Simulation summary

| compound | space group | system | functional | remark | result | expt. |
|---|---|---|---|---|---|---|
| Pd<sub>3</sub>In | #59 | - | r²SCAN | - | ρ(300 K) for 8 nm × 8 nm wire from r2SCAN 20.1 micro-ohm cm | - |
| WMo<sub>2</sub>Se<sub>6</sub> | #187 | - | r2SCAN+D4 | - | ΔH<sub>f</sub> -0.69 eV atom⁻¹ | - |
| NaPt<sub>2</sub>Se<sub>3</sub> | #166 | - | r2SCAN+rVV10 | - | static k value 14.0 | - |
| Na<sub>3</sub>Dy(BO<sub>3</sub>)<sub>2</sub> | #19 | - | r²SCAN | 4f levels left out | calculated minimum direct energy gap 4.19 eV | - |
| cubic AsK2Rb | #225 | temperature: 600, doping: 21 | r²SCAN | - | peak thermoelectric power factor (PF) for electrons along the most favorable axis at 600 K with a constant relaxation time of 10 fs 4.6 μW/(cm K²); hole conductivity effective mass at p = 10²¹ cm⁻³ and 600 K 2.36 m_e; p-type Fermi surface complexity factor N<sub>v</sub>*K* (10²¹ cm⁻³, 600 K) 5.1; (S²σ)_max for hole doping along the highest-PF axis (CRTA, τ = 10 fs, T = 600 K) 71.7 μW/(cm K²) | - |
| LiMoCrAl5 | P4/mmm | - | r²SCAN | - | density 4.09 g/cm³; cohesive energy (E<sub>coh</sub>) 3.78 eV atom⁻¹; DOS at E<sub>F</sub> 0.296 per eV per atom | - |
| MnCl<sub>3</sub> | #9 | - | r2SCAN+rVV10 | - | electron density-of-states effective mass 14.99 m_e; electron effective mass in the lightest direction 7.15 m_e; effective electron mass m<sub>n</sub>* in the direction of largest mass 17.1 m_e; energy of the next band above the CBM at the same k-point, relative to the CBM 0.05 eV; DOS effective mass m<sub>d</sub>* for holes 4.13 m_e; smallest principal effective mass of holes 1.55 m_e | - |
| Hf<sub>2</sub>O | #164 | - | r²SCAN | - | density 13.57 g/cm³; decomposition energy (negative if stable) 78 meV per atom; DOS at E<sub>F</sub> 0.22 per eV per atom | - |
| CaCu2Al2 | I4/mmm | - | phonons alone in r2SCAN, at 300 K | - | electron MFP at room temperature from r²SCAN 11.6 nm | - |
| NaCl-type MnTe | - | - | r2SCAN+rVV10 | - | ΔH<sub>f</sub> -0.51 eV atom⁻¹ | MnTe (NiAs type, P63/mmc): formation enthalpy = -111.3 kJ/mol |
| Ac<sub>2</sub>ThO<sub>4</sub>Te | #123 | - | an optimally tuned hybrid (PBE-based, with a spin-orbit correction) | - | min. direct gap minus E<sub>g</sub> (optimally tuned hybrid DFT) 0.04 eV | - |
| HoIn<sub>3</sub> | #221 | - | PBEsol, at 300 K with vibrations | - | atomic volume at room temperature with phonon contributions (PBEsol) 23.88 Å³ per atom | volume = 23.91 Å³/atom (diffraction) |
| Sr4SiI4 | C2/m | - | r2SCAN+rVV10 | - | density 4.08 g/cm³; decomposition energy (negative if stable) -19 meV per atom; cohesive energy (E<sub>coh</sub>) 3.56 eV atom⁻¹ | - |
| L10 NiZn | - | wavelength: 633, thickness: 10 | r²SCAN | - | chroma C* 17; solar absorptance of a flat surface 39 %; T<sub>vis</sub> (daylight, 10 nm thick film) 38 %; hyperbolic bandwidth 0.00 eV; polarised reflectance contrast ΔR at 633 nm 9 points; mean absorption cross section per unit volume of a small sphere in water at wavelengths from 400 to 700 nm 24.1 μm² per μm³ | - |
| CuAl<sub>2</sub> | #189 | - | r²SCAN | - | average volume per atom 14.2 Å³ per atom | CuAl2 (I4/mcm): volume = 14.96 Å³/atom (diffraction) |
| BaAl<sub>2</sub>Te<sub>4</sub> | #97 | temperature: 300, carriers: electrons, doping: 19 | r2SCAN's bands with HSE06's correction to the gap (with spin-orbit coupling) | - | bandgap calculated with spin–orbit coupling (SOC) 2.02 eV | - |